marcasite-type FeSe2 [Pnnm], I substituting for Se, 1 in 16
functional: DFT (PBE)
remark: doubtful: it includes the strain energy of another functional's geometry
substitution energy: 1.2 eV

aluminum oxide (Al2O3), film with its surfaces parallel to the (100) planes, about 12 Å thick, with Ga for the outermost Al
functional: DFT (PBEsol)
electron affinity: 3.5 eV

HfS5SeSn2 [Cm, no. 8], nanosheet, 2 layers
functional: rev-vdW-DF2
remark: doubtful
electron affinity: 5.9 eV

rutile-type zirconium dioxide
functional: r2SCAN meta-GGA
calculated smallest direct gap: 4.052 eV
observed: ZrO2 (monoclinic, P21/c): smallest direct gap 5.3 eV (electron energy loss spectroscopy)

Mg3S2Se [I-4m2, no. 119], neutral interstitial magnesium, 30-atom cell
functional: DFT (PBEsol)
largest shift of a host atom: 0.465 Å

O8ScTa2Y [P2, no. 3]
functional: DFT (PBEsol)
remark: doubtful
hole mass (harmonic mean over directions): 2.745 m_e

Al3NiPt [P3m1, no. 156]
functional: DFT (PBE)
elastic constant C33: 293.5 GPa
elastic constant C44: 76.86 GPa

InN2Y [P4/mmm, no. 123]
functional: DFT (PBE)
remark: doubtful
density of states within about 0.2 eV of the Fermi level: 0.034 states/eV per atom

(0 0 1)-oriented NbW2 surface [I4/mmm, no. 139], 19.4 Å film
functional: DFT (PBEsol)
work function: 4.2 eV

ordered In0.5Ga0.5Se [R3m, no. 160], nanosheet, 1 layer
functional: HSE06@PBE
remark: doubtful
electron affinity: 4.0 eV

1T-VTe2 [P-3m1], sheet, 1 layer
functional: rev-vdW-DF2
density of states within about 0.2 eV of the Fermi level: 0.644 states/eV per atom
spin polarisation near the Fermi level: -18.70 %
largest spin moment on one atom: 0.734 μB

(1 1 0)-oriented B1 rubidium hydride surface, 8.4 Å film
functional: TPSS
electron affinity: 0.8 eV